First-principles data

We ran the Hubbard-I limit (on PBEsol, with multiplets scaled to measurement) on Ca2EuSbO6 [R3] and found that its valence of the lanthanide in the Hubbard-I limit is 3 and its charge-transfer energy from the filled bands to the 4f shell is 3.27 eV.